Calculated properties

Compound & Symmetry & System & Method & Remark & Result & measured \\
\hline
LuInN₂ & P3m1 & - & HSE06 & - & calculated smallest direct gap 2.136 eV & - \\
InAlN2 & Pmn21 & at 4.5 GPa & MACE-MPA-0 (machine-learned potential) & - & volume 12.6 Å³/atom & - \\
TiO2 & Fd-3m & - & GFN1-xTB (tight binding) & - & calculated band gap 3.17 eV & TiO2 (phase not stated): band gap = 3.2 eV (pure) \\
Pb₂HfRuO₆ & I4mm & - & MACE-MPA-0 (machine-learned potential) & - & formation energy -1.91 eV/atom & - \\
ordered Ge₁.₅Si₁.₅N₄ & Cc & +1% biaxial strain in the (001) plane & CHGNet 0.3.0 (machine-learned potential) & - & energy relative to the unstrained cell 2.088 meV/atom; mean in-plane stress, positive in tension 2.803 GPa & - \\
silver gallium telluride & Fdd2 & - & PET-OMat-S (machine-learned potential) & - & volume 31.7 Å³/atom & AgGaTe2 (I-42d): volume = 29.51 Å³/atom (diffraction) \\
NaBaCeSbO6 & F-43m & -1.5% uniaxial strain along [111] & PBEsol & - & volume 14.7 Å³/atom & - \\
Y3AlSi6N8O6 & Cm & on the lattice of Y3ScSi6N8O6 & PBEsol & - & calculated smallest direct gap 2.717 eV & - \\
ordered Ga₀.₅In₀.₅N & R-3m & - & PBE & - & density 7.744 g/cm³; mean distance to the nearest neighbour 2.217 Å; lattice constant a 3.178 Å; lattice constant c 15.64 Å; mean distance from the Ga site to its 6 nearest neighbours 2.182 Å & - \\
ordered In₀.₅Ga₀.₅S & P-3m1 & - & PBE+D3(BJ) & - & bulk modulus 31 GPa & - \\
CsY₂CAs & P4mm & +1% biaxial strain in the (001) plane & PBEsol & - & calculated band gap 0.40 eV & - \\
LaInSb & I4₁md & - & PET-OMat-S (machine-learned potential) & - & formation energy -0.59 eV/atom & - \\
cubic perovskite STO & - & +4.5% biaxial strain in the (001) plane & PET-OMat-S (machine-learned potential) & - & energy relative to the unstrained cell 46.50 meV/atom; mean in-plane stress, positive in tension 12.29 GPa & - \\
IrOTe & P3m1 & - & rev-vdW-DF2 & - & density of states within about 0.2 eV of the Fermi level 1.098 states/eV per atom; mean Fermi velocity 2.288 10⁵ m/s & - \\
SiPBr & Ima2 & +2% uniaxial strain along [001] & HSE06@PBE & - & calculated smallest direct gap 1.917 eV & - \\
half-Heusler TiPtSn & F-43m & - & LDA & without LO-TO splitting & highest zone-center phonon 222 cm-1 & - \\
MgBi₂TiO₆ & R-3 & - & LDA & - & formation energy -2.37 eV/atom & - \\
TaWCN & Cm & on the lattice of TaNbCN & PBE & - & mean distance to the nearest neighbour 2.216 Å; mean distance from the W site to its 6 nearest neighbours 2.249 Å & - \\
ordered RbTa₀.₅Nb₀.₅O₃ & Pmm2 & - & LAK & doubtful & hole mass (harmonic mean over directions) 1.651 m_e & - \\
LiPS₂ & P-3m1 & - & PBEsol & - & density 2.646 g/cm³; mean distance to the nearest neighbour 2.487 Å; lattice constant a 3.491 Å; lattice constant c 6.067 Å; mean distance from the P site to its 6 nearest neighbours 2.450 Å & - \\
CsCaH3 & Pm-3m & +2% biaxial strain in the (111) plane, other dimensions held & PBEsol & - & electron effective mass 0.44 m_e & - \\
BaPbSn₂O₆ & Amm2 & -0.8% biaxial strain in the (001) plane & rev-vdW-DF2 & - & calculated smallest direct gap 1.605 eV & - \\
Ta₂NbCN₂ & Pm & - & MACE-MPA-0 (machine-learned potential) & - & bulk modulus 271 GPa & - \\
lutetium tantalate & P-4m2 & - & PBE & - & hole mass (harmonic mean over directions) 1.443 m_e & - \\
fluorite-type nickel disilicide & - & -3% uniaxial strain along [001] & PBE & - & lowest optical phonon at the zone centre (negative if imaginary) 295.2 cm⁻¹ & - \\
ordered Ge₀.₅Si₀.₅O₂ & Cmmm & +1.5% uniaxial strain along [100] & PET-MAD-S 1.6+D3(BJ) (machine-learned potential) & - & energy relative to the unstrained cell 2.903 meV/atom; uniaxial stress, positive in tension 7.149 GPa & - \\
α-AuO₂F₆ & - & -2% uniaxial strain along [100] & rev-vdW-DF2 & doubtful: the average over energy may be far from the value at the Fermi level itself, and can even change the other way & density of states within about 0.2 eV of the Fermi level 0.969 states/eV per atom & - \\
Ge₅C₃ & Cm & - & LDA & - & density of states within about 0.2 eV of the Fermi level 0.119 states/eV per atom & - \\
HfO2 & P42/nmc & +2% biaxial strain in the (001) plane & PET-OMat-S (machine-learned potential) & - & lowest optical phonon at the zone centre (negative if imaginary) -55.34 cm⁻¹ & - \\
PbAl₇ & P4/mmm & - & PET-OMat-S (machine-learned potential) & - & volume 18.9 Å³/atom & - \\
Ba₂SrSn₃O₉ & P-3m1 & - & MACE-MPA-0 (machine-learned potential) & - & shear modulus (Hill average) 83.12 GPa; Young's modulus (Hill average) 206.8 GPa; elastic constant C11 245.9 GPa; elastic constant C12 78.57 GPa; elastic constant C13 80.32 GPa; elastic constant C33 241.0 GPa & - \\
RuNiCo₃ & I4mm & - & PET-OMat-S (machine-learned potential) & - & formation energy 0.19 eV/atom & - \\